First-principles data

formula, space group, system, experimental value, theory, remark, result
half-Heusler RuTaSb, -, -, -, GW (G0W0@PBE), -, calculated band-gap energy 0.78 eV
GeSi₂O₆, C2, -, -, PET-MAD-S 1.6 (machine-learned potential), -, atomic volume 13.0 Å³/atom
YPb2, P6/mmm, -, -, PET-MAD-S 1.6 (machine-learned potential), without LO-TO splitting, highest Γ-point phonon frequency 91 1/cm
CdSiSb₂, P4/mmm, -, -, rSCAN, doubtful, mean Fermi speed 9.691 10⁵ m/s
disodium metasilicate, Cmc2₁, +1.2% biaxial strain parallel to (010), -, PBEsol+D3, doubtful, directional harmonic mean hole mass ⟨1/mh*⟩⁻¹ 3.140 m0
MgCdO₂, P4/nmm, -, -, rev-vdW-DF2, -, atomic volume 13.5 Å³/atom
Ti₂ZrN₃, P3̄m1, "ε_biax = +3% in the (0001) plane, all other strains zero", -, DFT-PBE, -, density of states N(E) averaged over approximately EF ± 0.2 eV 0.390 states/eV per atom
Zn8S7Se, Pm, +1.5% uniaxial strain along [010], -, PET-MAD-S 1.6+D3(BJ) (machine-learned potential), -, atomic volume 19.8 Å³/atom
SnHfO4, P-421m, -, -, DFT-r2SCAN, -, compression modulus 217 GPa
Al₅As₂Sb₃, R3m, -, -, PET-OMat-S (machine-learned potential), -, heat of formation -0.25 eV atom⁻¹
AlScLa₂O₆, P4/mmm, at 6 GPa, -, DFT-PBE, -, lattice constant a 5.483 angstrom; unit cell dimension c 3.945 angstrom; density 6.242 g/cm³; mean NN distance 2.065 angstrom; shortest La–neighbor distance in the first coordination shell 2.741 angstrom; longest La bond length in the first coordination shell 2.767 angstrom
delta-HAlO₂, Pmn2₁, -, -, DFT-PBE, -, electron effective mass m* 0.38 m0
Ti₃HfO₈, C2/m, -, -, DFT-PBEsol, -, heat of formation -3.25 eV atom⁻¹
GeHfO₄, F4̄3m, -, GeHfO4 (I41/a): volume 10.34 Å³/atom (diffraction), DFT (LDA), -, atomic volume 24.7 Å³/atom
Ga₂InAlO₆, R3, -, -, DFT (LDA), -, calculated minimum vertical band gap 2.788 eV
Cu4ClI3, Cm, -, -, DFT-PBEsol, without LO-TO splitting, highest Γ-point phonon frequency 207 1/cm